DFT results

Formula & Space group & Case & Method & Result & experiment \\
\hline
L10 AuCu & - & under 9 GPa & PBE & density of states N(E) averaged over approximately E$_{F}$ ± 0.2 eV 0.304 states/eV per atom; average v$_{F}$ 10.96 10⁵ m/s & - \\
β-cristobalite SiO$_{2}$ & No. 122 & +2% biaxial strain parallel to (001) & HSE06@PBE & calculated minimum direct energy gap 7.508 eV & unstrained SiO2 (P42/mnm): optical gap = 8.75 eV (single crystal, 290 K, optical absorption threshold) \\
hexagonal Cs$_{3}$Sb & No. 194 & - & PBEsol & wavenumber of the lowest-lying optical phonon at the Brillouin zone centre (negative if imaginary) 20.67 cm-1 & - \\
rhombohedral MoWC$_{2}$ & No. 166 & - & PET-MAD-S 1.6 (machine-learned potential) & mean atomic volume 10.4 A^3/atom & - \\